| compound | symmetry | system | theory | computed E_gap [eV] | observed |
|---|---|---|---|---|---|
| wurtzite beryllium sulphide | - | at p = 20 GPa | HSE06@PBE | 4.0 | BeS (F-43m) at ambient pressure: band gap = 5.5 eV |
| ordered Ge0.5Si0.5O2 | Pc, monoclinic | +3% biaxial strain parallel to (001) | PBE0@PBE | 7.3 | - |
| ordered In0.75Ga0.25N | P-43m, cubic | - | HSE06 hybrid DFT | 1.0 | - |
| Ga2NAs | R3m, rhombohedral | - | GGA-PBE | 0.0 | - |
| Zn2SSe | P3m1 | - | GGA-PBEsol | 1.5 | - |
| SiHfO4 | Cmmm, orthorhombic | - | GW (G₀W₀@PBE) | 3.8 | SiHfO4 (amorphous): band gap = 6.0 eV |
| Ag11CuSn4 | Fmm2 | +3% biaxial strain in the (010) plane, other dimensions held | GGA-PBEsol | 0.0 | - |
| PTO | Amm2, orthorhombic | +1.5% biaxial strain parallel to (001) | GW (G₀W₀@PBE) | 4.0 | - |
| ordered Ga0.5In0.5N | P3m1, trigonal | - | GW (G₀W₀@PBE) | 0.8 | Ga0.5In0.5N (alloy, wurtzite, P63mc): band gap = 1.75 eV (film, 295 K, optical absorption) |
| ScBiO2Te | I4mm | -2% biaxial strain in the (110) plane | GW (G₀W₀@PBE) | 1.6 | - |
| Sc3YGaN5 | R3m | - | WC | 0.3 | - |
| TiSi2C3 | P3m1, trigonal | -1.5% biaxial strain parallel to (0001) | GGA-PBEsol | 1.1 | - |